At the DFT (LDA) level, Sc2SeN (P4/mmm) (remark: doubtful: it includes the strain energy of another functional's geometry) shows an energy of mixing from ScSe and ScN in the Fm-3m structure of 519.3 meV/atom. At the AM05 level, ordered Ta0.5Nb0.5N (P-3m1) (remark: doubtful: it includes the strain energy of another functional's geometry) shows a formation energy of -1.2 eV per atom. According to DFT-PBEsol, cubic rubidium antimonide has a volume of 42 Å³ per atom. At the PBEsol on HSE06 bands+SOC level, ordered Ga0.5Al0.5N (R3m) (under biaxial strain of +0.8% in the (0001) plane) shows an electron mobility at 300 K (mean over directions) of 1379 cm²/(V s), an electron mobility at 300 K (in the strained plane, on average) of 1405 cm²/(V s), an electron mobility at 300 K (normal to the strained plane) of 1325 cm²/(V s), a hole mobility at 300 K (mean over directions) of 53.97 cm²/(V s), a hole mobility at 300 K (in the strained plane, on average) of 71.51 cm²/(V s) and a hole mobility at 300 K (normal to the strained plane) of 18.90 cm²/(V s). In experiments on Ga0.5Al0.5N (alloy, P63mc), the electron mobility is 33.6 cm²/(V s) (film, doped, 1.4e+18 carriers per cm³, 295 K, Hall mobility, van der Pauw Hall effect). In experiments on Ga0.5Al0.5N (alloy, wurtzite, P63mc), the hole mobility is 2.7 cm²/(V s) (film, 2.2e+17 carriers per cm³, p-type, Mg-doped, on AlN/sapphire template). According to PET-OMAD-S (machine-learned potential), C15 TaV2 (under biaxial strain of +1% in the (001) plane) has an energy relative to the unstrained cell of 1.987 meV/atom and a mean in-plane stress, positive in tension of 2.153 GPa. According to SevenNet-l3i5 (machine-learned potential), TaRhCo2 (P4/mmm) has a bulk modulus of 218 GPa. According to DFT-r2SCAN, TiNb2N3 (P-6m2) has a bulk modulus of 309 GPa. At the PET-OMAD-S (machine-learned potential) level, TaV3 (Fm-3m) shows a volume of 14 Å³ per atom. At the GLLB-SC level, CaCAs2 (R-3m) shows an electron effective mass of 1.14 electron masses. At the DFT-PBEsol level, D022 NbPd3 (I4/mmm) shows a lattice constant a of 3.878 Å, a lattice constant c of 7.963 Å, a density of 11.43 g/cm³ and a mean distance to the nearest neighbour of 2.742 Å. Measurements on NbPd3 (I4/mmm) find a = 3.895, c = 7.913 Å (diffraction). At the GW (G₀W₀@PBE) level, 3C-silicon carbide (under biaxial strain of -3.6% in the (001) plane) shows a calculated smallest direct gap of 5.618 eV. Measurements on unstrained SiC (3C, F-43m) find a smallest direct gap of 6.0 eV (298 K). At the DFT (LDA) level, defect chalcopyrite HgAl2Se4 (I-4) shows a formation energy of -0.7 eV per atom. At the DFT-r2SCAN level, TaWN (P3m1) shows a volume of 13 Å³ per atom. According to DFT-r2SCAN, ordered Ta0.5Nb0.5C (P4/mmm) has an elastic Debye temperature of 635.4 K. At the DFT-r2SCAN level, Na4I3F (Pm-3m) (remark: doubtful: it includes the strain energy of another functional's geometry) shows an energy of mixing from NaI and NaF in the Fm-3m structure of 215.6 meV/atom. At the DFT (LDA) level, KNbO2 (P63/mmc) (remark: without LO-TO splitting) shows a highest zone-center phonon of 679 cm⁻¹.